LaMoN3 (space group C2/c); hybrid DFT (HSE06); calculated minimum direct band gap: 3.11 eV
AgCuAl2Te4 (space group I-4); DFT (r2SCAN); calculated minimum direct band gap: 1.56 eV
CaF2 (space group Pnma); hybrid DFT (HSE06); calculated minimum direct band gap: 10.14 eV; vs measured: CaF2 (Fm-3m): smallest direct gap 12.1 eV (far-UV reflectance)
La2Zr2O7 (space group Fd-3m); hybrid DFT (HSE06); calculated minimum direct band gap: 5.60 eV; calculated SOC-corrected band gap: 5.58 eV
BaZnOS (space group Cmcm); hybrid DFT (HSE06); calculated minimum direct band gap: 3.69 eV; calculated SOC-corrected band gap: 3.40 eV; vs measured: optical gap 3.9 eV (give or take 0.3, at an unstated temperature, by diffuse-reflectance spectroscopy)
KY(CO3)2 (space group C2/c); hybrid DFT (HSE06); calculated minimum direct band gap: 6.19 eV; calculated SOC-corrected band gap: 6.19 eV
BaMg5Bi4 (space group P-3m1); hybrid DFT (HSE06); calculated minimum direct band gap: 0.61 eV
In2AlP3 (space group I-4m2); hybrid DFT (HSE06); calculated minimum direct band gap: 2.16 eV; calculated SOC-corrected band gap: 2.12 eV
SrZnO2 (space group Pnma); hybrid DFT (HSE06); calculated minimum direct band gap: 3.85 eV; vs measured: SrZnO2 (Pnma): band gap 3.95 eV (nanostructure, optical absorption edge)
calcite CaCO3 (space group R-3c); hybrid DFT (HSE06); calculated minimum direct band gap: 7.33 eV
Mg4Te3Se (space group P-4m2); hybrid DFT (HSE06); calculated minimum direct band gap: 3.06 eV; calculated SOC-corrected band gap: 2.78 eV
ordered In0.75Ga0.25N (space group Cm); hybrid DFT (HSE06); calculated minimum direct band gap: 1.01 eV; calculated SOC-corrected band gap: 1.01 eV
Ca4N2S (space group Cmcm); hybrid DFT (HSE06); calculated minimum direct band gap: 2.07 eV
Ba2CuScO4 (space group P4/mmm); hybrid DFT (HSE06); calculated minimum direct band gap: 3.53 eV
ordered Bi2Se1.5S1.5 (space group Pmc21); hybrid DFT (HSE06); calculated minimum direct band gap: 1.70 eV
zircon-type HfSiO4; hybrid DFT (HSE06); calculated minimum direct band gap: 7.63 eV; calculated SOC-corrected band gap: 7.24 eV; vs measured: HfSiO4 (amorphous): band gap 6.0 eV
double perovskite Sr2LuBiO6; hybrid DFT (HSE06); calculated minimum direct band gap: 3.90 eV; calculated SOC-corrected band gap: 3.59 eV
Ba2CuO2Se (space group C2/m); hybrid DFT (HSE06); calculated minimum direct band gap: 1.69 eV
8H-ZnS; hybrid DFT (HSE06); calculated minimum direct band gap: 3.39 eV; vs measured: band gap 3.83 eV (8H)
Ca2CdAs2 (space group Cm); hybrid DFT (HSE06); calculated minimum direct band gap: 1.38 eV; calculated SOC-corrected band gap: 1.30 eV; vs measured: band gap 1.0 eV (UV/vis absorption)
CuPt-ordered GaAs0.5P0.5 (space group R3m); hybrid DFT (HSE06); calculated minimum direct band gap: 1.92 eV; calculated SOC-corrected band gap: 1.82 eV; vs measured: GaAs0.5P0.5 (alloy, F-43m): smallest direct gap 2.04 eV (polycrystal, 1e+17 carriers per cm³, 300 K, electroreflectance), band gap 2.05 eV
ZnSc2O4 (space group Pnma); DFT (r2SCAN); calculated minimum direct band gap: 4.02 eV
MnAl2Si (space group P42/mnm); DFT (r2SCAN); calculated minimum direct band gap: 0.57 eV
AlGeTe3 (space group P-31m); hybrid DFT (HSE06); calculated minimum direct band gap: 1.78 eV; calculated SOC-corrected band gap: 1.39 eV